According to PET-MAD-S 1.6 (machine-learned potential), tetragonal Ta4WRu3 (#123) has a formation energy of -0.3 eV per atom.
According to DFT-r2SCAN, tetragonal TaP (#109) has a formation energy of -1.0 eV per atom.
According to SevenNet-l3i5 (machine-learned potential), orthorhombic BiNbO4 (#36) has a formation energy of -2.0 eV per atom.
According to AM05, monoclinic Ag4Pb2Se3S3 (#8) (1/1 superlattice) (remark: doubtful: it includes the strain energy of another functional's geometry) has a formation energy of -0.1 eV per atom.
According to LAK, HfFeIrAl (F-43m) (remark: doubtful: it includes the strain energy of another functional's geometry) has a formation energy of -0.7 eV per atom.
According to PET-OMat-S (machine-learned potential), monoclinic CoNi3Al2 (#8) has a formation energy of -0.3 eV per atom.
According to r²SCAN+SOC, HfTiNb4 (Amm2) (1 + 1 superlattice) (remark: doubtful: it includes the strain energy of another functional's geometry) has a formation energy of 0.1 eV per atom.
According to RPA@r²SCAN, AlB2-type HfB2 has a formation energy of -1.0 eV per atom. In the lab, it shows a formation enthalpy of -319.6 kJ/mol (298 K, vapour pressure).